- Pt-Ni-Cu compound PtNiCu2 (#8), (010)-oriented surface, 6.6 Å thick film: EAM (force field) surface energy σ 2.36 J/m2
- galena (PbS) (Fm-3m): PET-OMat-S (machine-learned potential) volume per atom 27.0 Å^3/atom; vs experimental value: volume 25.86 Å³/atom (120 K, diffraction)
- HgPSe3 (C2/c), sheet, 1 layer: HSE06@PBE E_vac − E_VBM 6.18 eV
- chalcopyrite MgGeAs2: r2SCAN computed bandgap 1.19 eV
- Ag-In-Bi compound AgInBi (#44), (010)-oriented surface, 6.3 Å thick film: PBEsol surface energy σ 0.58 J/m2
- Zn3WN4 (Pmn21): PBEsol volume per atom 12.0 Å^3/atom
- indium aluminum oxide (InAl3O6) (#146), neutral indium monovacancy, 40-atom host supercell: LDA net spin magnetic moment per cell 3 Bohr magnetons, maximum local spin moment 0.515 Bohr magnetons
- magnesium zinc telluride (MgZnTe2) (#160), neutral zinc monovacancy (site 1 of 2), 32-atom host supercell: r2SCAN (remark: doubtful: the moment doesn't fit the electron count, so bands are partly filled on this k-mesh) net spin magnetic moment per cell 1.888 Bohr magnetons, maximum local spin moment 0.213 Bohr magnetons